* EuZnGeS4 (Fddd): HSE06 calculated least direct gap 1.26 eV [measured: EuZnGeS4 (orthorhombic, Fdd2): band gap 2.26 eV (single crystal)]
* alpha-MoO3 (Pnma), geometry optimized at the r²SCAN+rVV10 level: LC-ωPBE calculated band gap 8.6 eV [measured: band gap 3.2 eV (orthorhombic alpha-MoO3)]
* rock salt TiN (Fm-3m): r²SCANh TO phonon at Γ 536 cm⁻¹
* Zn2P2S6 (C2/m): r2SCAN formation energy -0.5 eV per atom
* Cs4GeP4Se12 (Pca21): r²SCAN+D3 volume 32 Å³ per atom [measured: volume 32.01 Å³/atom (293 K, diffraction)]
* rock salt CaSe (Fm-3m): RPBE formation energy -1.9 eV per atom [measured: formation enthalpy -368.2 kJ/mol (single crystal, 298 K)]
* ZrSnS3 (Pnma): PBE0 (remark: the highest of several in any direction) LO phonon at Γ 344 cm⁻¹
* Cu2PbO2 (C2/c), structure from r2SCAN relaxation: B3LYP calculated least direct gap 2.25 eV [measured: band gap 1.7 eV (powder, optical measurement)]
* xenotime TmPO4: revPBE+D3 highest phonon at Γ with LO-TO splitting 1161 cm⁻¹
* chalcopyrite ZnGeAs2 (I-42d): AM05 isotropic shear modulus 40.7 GPa, isotropic Young's modulus 101 GPa, isotropic Poisson's ratio 0.244, elastic constant C11 104 GPa, elastic constant C12 47.1 GPa, elastic constant C13 47.7 GPa
* B2 AlRu (Pm-3m): PBEsol formation energy -0.6 eV per atom [measured: formation enthalpy -124 kJ/mol (give or take 0.017, by direct synthesis calorimetry)]
* alpha-Cd3P2 (P42/nmc): HSE06+D3 lattice constant a 8.664 Å, lattice constant c 12.130 Å [measured: a = 8.763, c = 12.3 Å]
* VEuO4 (I41/amd): r²SCAN+rVV10 spin moment of Eu 5.92 μB
* MnSO4 (Cmcm): HSEsol calculated band gap 5.9 eV
* cubic perovskite ZrCaO3: PBEsol volume 14 Å³ per atom [measured: volume 12.99 Å³/atom (diffraction)]
* SnVRh2 (I4/mmm): r2SCAN cohesive energy 5.19 eV per atom
* ThSi2 (P6/mmm): r2SCAN lattice constant c 4.179 Å [measured: a = 4.136, c = 4.126 Å (diffraction)]
* Mg3Al2Si3O12 (Ia-3d): LDA (remark: the highest polar mode's) TO phonon at Γ 976 cm⁻¹
* Ru4CeP12 (Im-3): optB86b-vdW formation energy -0.7 eV per atom
* Mg2Si (Fm-3m): PBEsol, harmonic, on the crystal relaxed again in that (remark: without LO-TO splitting) highest zone-center phonon frequency 281 cm⁻¹ [measured: highest zone-centre phonon 266.9 cm⁻¹ (300 K, infrared-active TO mode)]
* Ni2Si (Pnma): optB88-vdW formation energy -0.5 eV per atom [measured: formation enthalpy -132 kJ/mol, or -0.455 eV/atom (anti-PbCl2 type, low-temperature form, 298 K)]
* cubic Laves phase Mo2Zr: r2SCAN volume 18 Å³ per atom [measured: volume 18.20 Å³/atom (diffraction)]
* rock salt PbSe: r²SCAN0 isotropic shear modulus 31.4 GPa, isotropic Young's modulus 78.9 GPa, isotropic Poisson's ratio 0.258, elastic constant C11 134 GPa, elastic constant C12 14.4 GPa, elastic constant C13 14.4 GPa [measured: shear modulus 26.2 GPa (isotropic average of measured elastic constants), Young's modulus 64.3 GPa (polycrystal, PECS sintered, resonant ultrasound spectroscopy), Poisson's ratio 0.29 (300 K, from measured sound speeds, ultrasonic pulse-echo), C11 123.7 GPa (rock salt, 298 K), C12 19 GPa (cubic)]
* cyanospinel K2CdC4N4: rev-vdW-DF2 bulk modulus 17 GPa
* beta-GeS2 (P21/c): r²SCANh lattice constant a 6.775 Å, lattice constant b 16.276 Å, lattice constant c 12.177 Å, cell angle β 90.95 degrees [measured: a = 6.695, b = 16.037, c = 11.423 Å (monoclinic layered, single crystal, 300 K, single-crystal X-ray diffraction, on the paper's own axes)]
* monoclinic WZnO4: PBE lattice constant a 4.735 Å, lattice constant b 5.815 Å, lattice constant c 4.965 Å, cell angle β 90.83 degrees [measured: a = 4.693, b = 5.721, c = 4.928 Å (diffraction, on the paper's own axes)]
* gamma-CuCl: PBE (remark: without LO-TO splitting) highest zone-center phonon frequency 132 cm⁻¹ [measured: highest zone-centre phonon 173 cm⁻¹ (single crystal, 80 K, Raman)]
* monoclinic GaTlSe2: optB86b-vdW (remark: it relaxed far from the starting structure) formation energy -0.6 eV per atom
* scheelite-type WEuO4: BLYP calculated band gap 0.2 eV
* iridarsenite (IrAs2), structure from r2SCAN relaxation: DD-r²SCANH with spin-orbit coupling calculated least direct gap 1.40 eV
* Tl2O (R-3m): r²SCAN0 calculated band gap 1.9 eV
* SrO2 (I4/mmm): LDA formation energy -2.3 eV per atom [measured: formation enthalpy -633.4 kJ/mol (298 K)]